DFT results

When 3C-silicon carbide (F-43m) (-1% biaxial strain in the (001) plane) is calculated with GW (G₀W₀@PBE), the calculated energy gap is 2.14 eV. Measurements on unstrained SiC (beta, F-43m) find a band gap of 2.4 eV.

We ran PBEsol on cubic SrNbO3 (at 5 GPa) and found that its calculated energy gap is 0.00 eV.

We ran LDA on 8H-zinc sulfide and found that its calculated energy gap is 2.39 eV. When it is measured, the band gap is 3.83 eV (8H).

We ran HSE06 on PZT 50/50 (Pb2ZrTiO6) (P4mm) and found that its calculated energy gap is 2.88 eV.

We ran LDA on SnSi2Ge3 (Imm2) (+2.4% biaxial strain in the (001) plane) (remark: doubtful: the gap is so narrow that the bands may be crossed or inverted) and found that its calculated energy gap is 0.02 eV.

When ordered Ti0.5Zr0.5Ge (Amm2) (on the lattice of TiTaGe2) is calculated with PBE, the calculated energy gap is 0.00 eV.

We ran optB86b-vdW on PtCuAsS2 (Cmc2_1) (+2.4% uniaxial strain along [010]) and found that its calculated energy gap is 0.00 eV.

When Cd3HgS2Se2 (Pmm2) (+1.5% biaxial strain in the (100) plane, other dimensions held) is calculated with B3LYP, the calculated energy gap is 1.41 eV.

We ran r2SCAN on RbFeBr4 (P4/mmm) and found that its calculated energy gap is 0.89 eV.

When B2AlP3 (Imm2) is calculated with HSE06@PBE, the calculated energy gap is 1.12 eV.

When RuNi3Si8 (R-3m) is calculated with PBE, the calculated energy gap is 0.00 eV.

We ran r²SCAN+D3(BJ) on In2Ga2SSe3 (P3m1) and found that its calculated energy gap is 0.94 eV.

When NaAgH2O2 (Pma2) (+2.4% biaxial strain in the (010) plane) is calculated with HSE06@PBE, the calculated energy gap is 2.70 eV.

When WSeTe (P6_3mc) is calculated with LDA, the calculated energy gap is 0.67 eV.

When WSSe (P3m1) (+1.6% biaxial strain in the (0001) plane) is calculated with HSE06@PBE, the calculated energy gap is 0.97 eV. In experiments on WSSe (P3m1), the optical gap is 1.89 eV (film, 1 layer, 4 K, reflectance contrast and photoluminescence).

When Na2HCl (R-3m) is calculated with HSE06@PBE, the calculated energy gap is 5.08 eV.

When TiSiS2 (Pmm2) is calculated with LDA, the calculated energy gap is 0.00 eV.

When Ir2Pd (I4/mmm) (+1.6% biaxial strain in the (001) plane) is calculated with LDA, the calculated energy gap is 0.00 eV.

When Li2InPb (Fm-3m) (+2% biaxial strain in the (001) plane) is calculated with PBEsol, the calculated energy gap is 0.00 eV.

We ran GLLB-SC on GaAlO3 (Cm) (-3% biaxial strain in the (010) plane) and found that its calculated energy gap is 5.92 eV. Experimentally, GaAlO3 (alloy, R-3c) has a band gap of 6.45 eV (film, XPS energy-loss onset).

When MgZn3O4 (Cm) is calculated with HSE06@PBE, the calculated energy gap is 3.13 eV. Experiment gives Mg0.25Zn0.75O (alloy, wurtzite, P63mc) a band gap of 3.8 eV (film, 300 K, optical absorption).

When MgPbSn (Fmmm) is calculated with LDA, the calculated energy gap is 0.00 eV.

When Cs3BrI2 (C2/m) is calculated with PBE, the calculated energy gap is 4.01 eV.

When Sn2ZrTiO6 (Pmm2) is calculated with HSE06, the calculated energy gap is 2.34 eV.